Computed values

formula  space group  case  functional  remark  result  experiment
HfZrW2Mo2  Imm2  +2.25% biaxial strain in the (001) plane, other dimensions held  vdW-DF-C09  -  electronic density of states near the Fermi level (within about 0.2 eV) 0.507 states/eV per atom; strain energy per atom 26.74 meV atom⁻¹; mean in-plane stress σ∥ (positive = tensile) 9.966 GPa  -
trigonal TaVCrC  P-3m1  -  PBE  -  electronic density of states near the Fermi level (within about 0.2 eV) 0.715 states/eV per atom  -
CuInO2  P3m1  on the lattice of CuGaO2  PBE  -  electronic density of states near the Fermi level (within about 0.2 eV) 0.437 states/eV per atom; average Fermi velocity 1.957 10⁵ m/s  -
CoNi3  Cmmm  +2% biaxial strain in the (001) plane  PBEsol  -  electronic density of states near the Fermi level (within about 0.2 eV) 1.378 states/eV per atom; average Fermi velocity 2.503 10⁵ m/s; degree of spin polarisation around EF -77.59 %; largest single-site spin moment (m_max) 1.787 Bohr magnetons; strain energy per atom 11.08 meV atom⁻¹; mean in-plane stress σ∥ (positive = tensile) 8.784 GPa  unstrained CoNi3 (alloy, Fm-3m): ordered moment = 1.9 μB (for Co, neutron diffuse scattering)
trigonal HfTa2C2Si  P-3m1  -  PBEsol  -  electronic density of states near the Fermi level (within about 0.2 eV) 0.578 states/eV per atom  -
trigonal Co2PdPtNi2  P3m1  +1.6% axial strain along [0001] at fixed cross-section  r²SCAN+rVV10  -  electronic density of states near the Fermi level (within about 0.2 eV) 0.998 states/eV per atom; degree of spin polarisation around EF -70.55 %; largest single-site spin moment (m_max) 2.119 Bohr magnetons  -
orthorhombic Zr2VRu3Si3  Amm2  [100], [010] shear strain component = +3.6%  PBE  -  electronic density of states near the Fermi level (within about 0.2 eV) 0.623 states/eV per atom; degree of spin polarisation around EF 21.62 %; strain energy per atom 7.502 meV atom⁻¹; shear stress τ 4.366 GPa  -
orthorhombic PtCoNi2B2  Fmm2  -  WC  -  electronic density of states near the Fermi level (within about 0.2 eV) 0.637 states/eV per atom; degree of spin polarisation around EF -9.58 %; largest single-site spin moment (m_max) 0.879 Bohr magnetons  -
AlTaSe2Te2  -  free-standing 2D crystal  PBEsol  -  electronic density of states near the Fermi level (within about 0.2 eV) 0.274 states/eV per atom  -
InFeNP  Pmm2  +1.5% biaxial strain in the (001) plane  PBEsol  -  electronic density of states near the Fermi level (within about 0.2 eV) 0.559 states/eV per atom; average Fermi velocity 3.537 10⁵ m/s; strain energy per atom 4.746 meV atom⁻¹; mean in-plane stress σ∥ (positive = tensile) 3.116 GPa  -
hexagonal PbZrSe3  P6_3/mmc  with the lattice vectors of BaZrSe3  PBE  doubtful  electronic density of states near the Fermi level (within about 0.2 eV) 0.159 states/eV per atom  -
1T-PtSe2  P-3m1  -4.5% biaxial strain in the (0001) plane, other dimensions held  LDA  -  electronic density of states near the Fermi level (within about 0.2 eV) 0.283 states/eV per atom  -